First-principles data

[PBEsol] Ru3Nb2Y (P4/mmm, #123): length of lattice vector a = 3.142 Å, c-axis lattice parameter = 10.18 Å, mass per unit volume = 9.546 g/cm^3, average nearest-neighbor distance ⟨dNN⟩ = 2.721 Å
[r²SCAN] TiHfSi2C4 (P3m1, #156): length of lattice vector a = 3.240 Å, c-axis lattice parameter = 10.89 Å, mass per unit volume = 5.545 g/cm^3, average nearest-neighbor distance ⟨dNN⟩ = 1.949 Å
[r²SCAN] Mg2GeO4 (Imma, #74), at 12 GPa: length of lattice vector a = 5.704 Å, unit cell dimension b = 11.54 Å, c-axis lattice parameter = 8.167 Å, mass per unit volume = 4.578 g/cm^3, average nearest-neighbor distance ⟨dNN⟩ = 1.833 Å, smallest first-neighbour distance of oxygen = 1.734 Å; vs experiment: Mg2GeO4 (olivine, Pnma) at ambient pressure: density = 4.04 g/cm³
[r²SCAN] TlMgF3 fluoroperovskite, at 2 GPa: length of lattice vector a = 4.048 Å, mass per unit volume = 7.151 g/cm^3, average nearest-neighbor distance ⟨dNN⟩ = 2.192 Å, smallest first-neighbour distance of fluorine = 2.024 Å, first-shell F bond distance (max.) = 2.024 Å, volume change = -2.331 %
[r²SCAN] SrHg2Al2 (I4/mmm): length of lattice vector a = 4.374 Å, c-axis lattice parameter = 12.22 Å, mass per unit volume = 7.711 g/cm^3, average nearest-neighbor distance ⟨dNN⟩ = 2.858 Å
[r²SCAN] AlGaInN3 (Cmc21, #36): length of lattice vector a = 3.257 Å, unit cell dimension b = 17.09 Å, c-axis lattice parameter = 5.307 Å, mass per unit volume = 5.701 g/cm^3, average nearest-neighbor distance ⟨dNN⟩ = 1.934 Å
[r²SCAN] PtSnS2Se2 (Imm2, #44): length of lattice vector a = 7.332 Å, unit cell dimension b = 7.525 Å, c-axis lattice parameter = 10.38 Å, mass per unit volume = 6.215 g/cm^3, average nearest-neighbor distance ⟨dNN⟩ = 2.476 Å
[r²SCAN] InB3N4 (P-43m, #215): length of lattice vector a = 4.012 Å, mass per unit volume = 5.228 g/cm^3, average nearest-neighbor distance ⟨dNN⟩ = 1.711 Å, smallest first-neighbour distance of indium = 1.969 Å, first-shell In bond distance (max.) = 1.969 Å
[r²SCAN] PtPdW (Cmcm, #63), +2.4% biaxial strain in the (100) plane: length of lattice vector a = 2.704 Å, unit cell dimension b = 14.96 Å, c-axis lattice parameter = 4.596 Å, mass per unit volume = 17.34 g/cm^3, average nearest-neighbor distance ⟨dNN⟩ = 2.704 Å, smallest first-neighbour distance of tungsten = 2.704 Å
[HSE06] V2MgO6 (C2/m, #12), -1.6% biaxial strain in the (010) plane: length of lattice vector a = 9.800 Å, unit cell dimension b = 3.518 Å, c-axis lattice parameter = 6.821 Å, mass per unit volume = 3.171 g/cm^3, average nearest-neighbor distance ⟨dNN⟩ = 1.718 Å, smallest first-neighbour distance of vanadium = 1.609 Å; vs experiment: V2MgO6 (monoclinic brannerite-type, C2/m): a = 9.296, b = 3.5, c = 6.741 Å (powder XRD, on the paper's own axes)
[HSE06] Sc4Ba3O9 (R-3m, #166): length of lattice vector a = 5.779 Å, c-axis lattice parameter = 23.80 Å, mass per unit volume = 5.325 g/cm^3, average nearest-neighbor distance ⟨dNN⟩ = 2.189 Å, average bond length from Ba to its 9 closest atoms = 2.890 Å
[HSE06] InGa2AlAs4 (Amm2), -3% uniaxial strain along [100]: length of lattice vector a = 3.970 Å, unit cell dimension b = 8.191 Å, c-axis lattice parameter = 11.75 Å, mass per unit volume = 5.051 g/cm^3, average nearest-neighbor distance ⟨dNN⟩ = 2.469 Å, smallest first-neighbour distance of gallium = 2.442 Å
[r²SCAN] Hf2Na2O5 (C2/m, #12), +0.75% uniaxial strain along [100]: length of lattice vector a = 12.71 Å, unit cell dimension b = 3.842 Å, c-axis lattice parameter = 6.097 Å, mass per unit volume = 5.394 g/cm^3, average nearest-neighbor distance ⟨dNN⟩ = 2.013 Å, smallest first-neighbour distance of oxygen = 1.875 Å
[r²SCAN] wurtzite ZnSe (P63mc, #186): length of lattice vector a = 3.999 Å, c-axis lattice parameter = 6.571 Å, mass per unit volume = 5.267 g/cm^3, average nearest-neighbor distance ⟨dNN⟩ = 2.453 Å, smallest first-neighbour distance of selenium = 2.453 Å, first-shell Se bond distance (max.) = 2.458 Å; vs experiment: a = 3.98, c = 6.53 Å (wurtzite), density = 5.26 g/cm³ (wurtzite, 300 K)
[r²SCAN] GaRhLa (C2/m, #12) (remark: doubtful: two programs disagree under PBEsol): length of lattice vector a = 10.25 Å
[r²SCAN] ordered Mg0.4Cd0.6S (R-3m, #166), -2% biaxial strain in the (10-10) plane: length of lattice vector a = 3.814 Å, c-axis lattice parameter = 45.55 Å, mass per unit volume = 4.828 g/cm^3, average nearest-neighbor distance ⟨dNN⟩ = 2.625 Å, smallest first-neighbour distance of magnesium = 2.590 Å, first-shell Mg bond distance (max.) = 2.647 Å
[r²SCAN] Al2InAs3 (Imm2, #44), -1.2% biaxial strain in the (001) plane: length of lattice vector a = 4.057 Å, unit cell dimension b = 12.18 Å, c-axis lattice parameter = 5.888 Å, mass per unit volume = 4.494 g/cm^3, average nearest-neighbor distance ⟨dNN⟩ = 2.471 Å, smallest first-neighbour distance of arsenic = 2.440 Å
[r²SCAN] K2AuBr2Cl2 (Cmmm), -1.5% biaxial strain in the (001) plane: length of lattice vector a = 9.710 Å, unit cell dimension b = 10.62 Å, c-axis lattice parameter = 4.202 Å, mass per unit volume = 3.877 g/cm^3, average nearest-neighbor distance ⟨dNN⟩ = 2.696 Å, smallest first-neighbour distance of potassium = 3.219 Å
[PBEsol] Pt3Cr2 (I4/mmm, #139): length of lattice vector a = 2.660 Å, c-axis lattice parameter = 19.09 Å, mass per unit volume = 16.95 g/cm^3, average nearest-neighbor distance ⟨dNN⟩ = 2.592 Å
[HSE06] In2AlAsSb2 (Imm2): length of lattice vector a = 4.412 Å, unit cell dimension b = 4.441 Å, c-axis lattice parameter = 18.80 Å, mass per unit volume = 5.186 g/cm^3, average nearest-neighbor distance ⟨dNN⟩ = 2.673 Å, average bond length from As to its 4 closest atoms = 2.616 Å
[r²SCAN] Ga2In3Sc3N8 (P2/m, #10), +1.2% biaxial strain in the (010) plane: length of lattice vector a = 5.547 Å, unit cell dimension b = 6.332 Å, c-axis lattice parameter = 5.611 Å, mass per unit volume = 6.548 g/cm^3, average nearest-neighbor distance ⟨dNN⟩ = 2.217 Å, smallest first-neighbour distance of scandium = 2.211 Å
[HSE06] GaAuMg2Se4 (I-42m, #121), at 8 GPa: length of lattice vector a = 5.787 Å, c-axis lattice parameter = 10.86 Å, mass per unit volume = 5.763 g/cm^3, average nearest-neighbor distance ⟨dNN⟩ = 2.403 Å, smallest first-neighbour distance of magnesium = 2.466 Å, first-shell Mg bond distance (max.) = 2.466 Å
[HSE06] ScIn2AlO6 (C2/m): length of lattice vector a = 9.264 Å, unit cell dimension b = 5.454 Å, c-axis lattice parameter = 5.163 Å, mass per unit volume = 6.008 g/cm^3, average nearest-neighbor distance ⟨dNN⟩ = 1.958 Å, cell angle beta (conventional cell) = 122.6 degrees
[r²SCAN] ordered Si0.5Sn0.5 (Pmma, #51): length of lattice vector a = 4.182 Å, unit cell dimension b = 4.257 Å, c-axis lattice parameter = 6.056 Å, mass per unit volume = 4.522 g/cm^3, average nearest-neighbor distance ⟨dNN⟩ = 2.521 Å, smallest first-neighbour distance of silicon = 2.441 Å